Simulation summary

GaTaO4 in P1; DFT-LDA; mh* (harmonic average over directions) 1.923 m0; total energy with respect to the P3121-ordered phase -56.51 meV atom⁻¹
MoBiF in P-6m2; DFT (r2SCAN); net spin moment 0.36 μB/atom
ilmenite-type CoTiO3; DFT (PBE); volume per atom 10.4 Å3/atom; vs lab value: volume = 10.31 Å³/atom (diffraction)
TaC in P6_3mc; DFT (PBEsol); volume per atom 13.8 Å3/atom; vs lab value: TaC (Fm-3m): volume = 11.04 Å³/atom (diffraction)
Ba3Mo2O7 in I4/mmm, -3% (110) biaxial strain, out-of-plane dimension fixed; vdW-DF-cx; density of states within about 0.4 eV of the Fermi energy 0.348 states/eV per atom; strain energy Es 31.64 meV atom⁻¹; direction-averaged in-plane stress σip (positive for tension) -12.65 GPa
rock-salt CaTe, uniaxial ε_[001] = +2%, ε⊥ = 0; DFT (PBEsol); lowest zone-centre optic mode frequency (negative when imaginary) 138.6 1/cm
SnGeSi2O8 in C2; DFT (PBEsol); computed energy band gap 3.26 eV
SnF4 in I4/mmm, +1.6% (001) biaxial strain, out-of-plane dimension fixed; HSE06@PBE; computed smallest valence-to-conduction band gap at the same k-point 5.657 eV
Tl2VI6O18 in P-1; DFT (r2SCAN); net spin moment 0.04 μB/atom
Zn6CN2Te in Pmn2_1, (100) biaxial strain, ε = +3.6%; DFT (PBE); unit-cell parameter a 9.672 Å; b 6.329 Å; cell parameter along the c axis 6.702 Å; theoretical density 4.532 g/cm³; nearest-neighbor distance averaged over all atoms 1.988 Å; minimum first-shell coordination distance d_min of Zn 1.919 Å
Pb6SnSe7 in I4/mmm, uniaxial strain ε = +2% along [001]; DFT (PBE); unit-cell parameter a 4.374 Å; cell parameter along the c axis 44.24 Å; theoretical density 7.513 g/cm³; nearest-neighbor distance averaged over all atoms 3.092 Å; minimum first-shell coordination distance d_min of Se 3.089 Å; largest Se–ligand distance in the first coordination shell 3.217 Å
PbCaTi2O6 in Pmm2; DFT (PBE); volume per atom 13.6 Å3/atom
Sc2V2PtCu in P4/mmm, pressure: 12 GPa; DFT-LDA; density of states within about 0.2 eV of the Fermi energy 0.882 states/eV per atom
ScSi2TaO8 in I-4m2, +2% uniaxial strain along [001], other dimensions held; optB86b-vdW; electron effective mass 1.76 m0
L12 CuPt3 in Pm-3m; DFT (PBE); unit-cell parameter a 3.894 Å; theoretical density 18.24 g/cm³; nearest-neighbor distance averaged over all atoms 2.754 Å
TaZrSe3Te in P3m1, with the lattice vectors of TaMoSe3Te; rev-vdW-DF2; density of states within about 0.2 eV of the Fermi energy 0.778 states/eV per atom
Zr2TiNiSi4 in Pm, uniaxial strain ε = -2% along [010]; DFT (r2SCAN); density of states within about 0.2 eV of the Fermi energy 0.453 states/eV per atom; strain energy Es 3.838 meV atom⁻¹; uniaxial stress σ (positive in tension) -3.836 GPa
hexagonal La2O3 in P-3m1; GW (G0W0 from PBE); computed energy band gap 5.19 eV; vs lab value: band gap = 5.4 eV
NbTaP2 in P-6m2; PET-OMAD-S (machine-learned potential); volume per atom 15.5 Å3/atom
ZrHfPb2 in Pmma; PET-OMat-S (machine-learned potential); bulk elastic modulus 83 GPa
YSc2InN4 in P4/mmm; SevenNet-0 (machine-learned potential); bulk elastic modulus 193 GPa
IrNi3Si4 in Pm, (010) biaxial strain, ε = +0.75%; DFT (r2SCAN); density of states within about 0.2 eV of the Fermi energy 0.252 states/eV per atom; strain energy Es 0.721 meV atom⁻¹; direction-averaged in-plane stress σip (positive for tension) 1.091 GPa
KYTi2O6 in P4/mmm, with the lattice vectors of KYHf2O6; DFT (r2SCAN); mh* (harmonic average over directions) 1.527 m0
Ge5SiN8 in Pm, +2.4% shear, axes [010] and [001]; HSE06@PBE; computed energy band gap 3.72 eV
Li2Ag4PtNi in R-3m; PET-OMat-S (machine-learned potential) (remark: without LO-TO splitting); ω_max(Γ) 332 1/cm
WSe3 in P4/ncc, -3% (001) biaxial strain, out-of-plane dimension fixed; rev-vdW-DF2 (remark: doubtful: the gap is so narrow that the bands may be crossed or inverted); computed smallest valence-to-conduction band gap at the same k-point 0.168 eV
c-HfO2; revPBE; electron effective mass 0.85 m0
Sn2Ge5Si in P3m1, (0001) biaxial strain, ε = -2.4%; DFT (PBEsol); volume per atom 24.4 Å3/atom
orthorhombic PtGe; DFT (r2SCAN); volume per atom 16.4 Å3/atom; vs lab value: volume = 16.08 Å³/atom (diffraction)
Ru2Co3Ni3 in P4mm; DFT (PBEsol); density of states within about 0.2 eV of the Fermi energy 1.585 states/eV per atom; degree of spin polarisation around EF -6.41 %; largest on-site spin moment 1.121 μ_B
KAgO in I4/mmm; HSE06@PBE; computed smallest valence-to-conduction band gap at the same k-point 3.002 eV
Ca2CdSnCl8 in P4mm; PET-MAD-S 1.6+D3(BJ) (machine-learned potential); volume per atom 27.2 Å3/atom